We ran PBEsol on CsGeClI2 (P4/mmm) and found that its compression modulus is 24 GPa. We ran EAM (force field) on CoCu3 (Fm-3m, cubic) (remark: without LO-TO splitting) and found that its maximum zone-center phonon frequency (no LO-TO splitting) is 238 cm-1. We ran RPBE+D3 on Mg2In2O5 (C2/m) (remark: doubtful: it includes the strain energy of another functional's geometry) and found that its enthalpy of formation is -1.95 eV per atom. When CuAsH4 (Cmmm, orthorhombic) (with the lattice vectors of CuSbH4) is calculated with rev-vdW-DF2, the average nearest-neighbor distance ⟨d_NN⟩ is 1.882 Å and the mean distance between the arsenic site and the 2 closest atoms is 1.896 Å. We ran PBE0@PBE on YAl3N4 (Cmmm) (+3% biaxial strain in the (001) plane, other dimensions held) and found that its calculated smallest valence-to-conduction band gap at the same k-point is 3.713 eV. We ran rev-vdW-DF2 on ZnPbO2 (P4mm, tetragonal) (under uniaxial strain of +0.8% in the [110] direction) and found that its lattice parameter along the a axis is 4.023 Å, its lattice parameter c is 4.047 Å, its volumetric mass density is 7.721 g/cc, its average nearest-neighbor distance ⟨d_NN⟩ is 2.123 Å, its minimum distance from Pb to its nearest neighbors is 2.379 Å and its longest Pb bond length in the first coordination shell is 2.379 Å. We ran MACE-MPA-0 (machine-learned potential) on SnSiO4 (P-3m1, trigonal) and found that its Voigt–Reuss–Hill shear modulus is 14.28 GPa, its VRH-averaged elastic modulus E is 40.69 GPa, its elastic stiffness constant C11 is 114.9 GPa, its elastic stiffness constant C12 is 62.88 GPa, its elastic stiffness constant C13 is 69.97 GPa and its elastic stiffness constant C33 is 208.4 GPa. When GaAlN2 (P3m1, trigonal) (biaxial ε_∥ = +1%, (11-20) plane) is calculated with PBEsol, the strain energy is 2.650 meV atom⁻¹ and the mean in-plane normal stress in the tension-positive convention is 3.959 GPa. When 1T-TiSe2 (P-3m1) is calculated with PBE+D3(BJ), the ρ_0λ along c is 52.47 10⁻¹⁶ Ω m². We ran PBEsol on Sn2Pb3Si3 (R3m) (-2% biaxial strain in the (0001) plane) and found that its strain energy is 7.408 meV atom⁻¹ and its mean in-plane normal stress in the tension-positive convention is -1.888 GPa. When BaCu2PCl (I4mm, tetragonal) is calculated with PW91 (remark: doubtful: it includes the strain energy of another functional's geometry), the enthalpy of formation is -0.85 eV per atom. We ran PBEsol on Cd2SSe (P3m1, trigonal) and found that its average volume per atom is 26.5 Å³/atom. We ran PBE+D3(BJ) on Cs2Na2OBr2 (I4/mmm, tetragonal) (with the lattice vectors of Rb2Na2OBr2) and found that its average nearest-neighbor distance ⟨d_NN⟩ is 2.491 Å and its mean distance between the cesium site and the 2 closest atoms is 2.774 Å. When ZrSn3S3Se5 (Pm, monoclinic) is calculated with PBE+D3(BJ), the lattice parameter along the a axis is 6.561 Å, the b lattice parameter is 3.749 Å, the lattice parameter c is 11.92 Å, the volumetric mass density is 5.317 g/cc, the average nearest-neighbor distance ⟨d_NN⟩ is 2.625 Å and the angle between the a and c axes of the conventional cell is 90.98 °. We ran r2SCAN+rVV10 on Sc2InP3 (P-6m2, hexagonal) (under 5 GPa) and found that its average DOS within approximately ±0.2 eV of the Fermi level is 0.170 states/eV per atom. We ran HSEsol on H4MnO2Cl2 (C2/m, monoclinic) and found that its largest local magnetic moment (spin contribution) is 4.583 Bohr magnetons. When Ti4RuNi3Si4 (Pm, monoclinic) is calculated with PBEsol, the enthalpy of formation is -0.88 eV per atom. We ran rev-vdW-DF2 on Sn2Ge2SSe3 (Pm, monoclinic) (under 4.5 GPa) and found that its average volume per atom is 22.4 Å³/atom. We ran r²SCAN on InGaAlN3 (Cm) (remark: doubtful: it includes the strain energy of another functional's geometry) and found that its enthalpy of formation is -0.70 eV per atom. We ran PBE on HfGeO4 (hafnium germanate) (P21212, orthorhombic) and found that its effective mass of electrons is 0.45 m0. We ran PBE on HfVMn (Imma) and found that its enthalpy of formation is -0.25 eV per atom. When Ga2TaNbN4 (P3m1) (P3m1 order with 10% unlike pairs) is calculated with MACE-MPA-0 (machine-learned potential), the average volume per atom is 10.4 Å³/atom. When Cs2PbSnCl6 (P4/mmm, tetragonal) is calculated with r²SCAN (remark: doubtful: it includes the strain energy of another functional's geometry), the enthalpy of formation is -1.69 eV per atom. When a freestanding sheet of BN (boron nitride) is calculated with HSE06@PBE, the calculated band-gap energy is 5.64 eV. We ran PBEsol on TiVGe4 (F222, orthorhombic) (biaxial ε_∥ = -2.4%, (001) plane) and found that its longest V bond length in the first coordination shell is 2.757 Å and its out-of-plane strain normal to (001) is 1.218 %. When GaPO4 (gallium phosphate) (I-4, tetragonal) (under uniaxial strain of +3.6% in the [110] direction) is calculated with PBEsol (remark: doubtful), the reciprocal of the direction-averaged inverse hole effective mass is 4.885 m0. We ran PBEsol on Fe2PtPd (P4/mmm, tetragonal) ((100) biaxial strain, ε_∥ = -3%, ε_⊥ = 0) and found that its net magnetic moment μ is 1.59 μB/atom. We ran LDA on ZrWC (Fmmm) (remark: doubtful: it includes the strain energy of another functional's geometry) and found that its energy difference ΔE with respect to the Ima2 ordered configuration is -17.48 meV atom⁻¹. When B1 lanthanum monosulfide is calculated with LDA, the elastic stiffness constant C44 is 18.96 GPa, the ν (Hill average) is 0.316, the longitudinal sound speed in the polycrystalline material is 5.080 km/s, the polycrystalline shear wave velocity is 2.634 km/s and the elastic-constant Debye temperature T_D is 303.3 K. Experimentally, LaS (Fm-3m) has a Debye temperature of 276 K (calorimetric, low-temperature specific heat). We ran PBE+U on GdSBr (P21/c, monoclinic) and found that its lattice parameter along the a axis is 6.953 Å, its b lattice parameter is 6.968 Å, its lattice parameter c is 6.907 Å and its angle between the a and c axes of the conventional cell is 100.2 °. When HgZn4Te5 (I-4, tetragonal) is calculated with PET-OMat-S (machine-learned potential), the Voigt–Reuss–Hill shear modulus is 19.26 GPa, the VRH-averaged elastic modulus E is 49.94 GPa, the elastic stiffness constant C11 is 62.00 GPa, the elastic stiffness constant C12 is 27.72 GPa, the elastic stiffness constant C13 is 32.95 GPa and the elastic stiffness constant C33 is 56.37 GPa. We ran PBE on Cr4Al13Ge4 (F-43m, cubic) and found that its largest local magnetic moment (spin contribution) is 0.450 Bohr magnetons.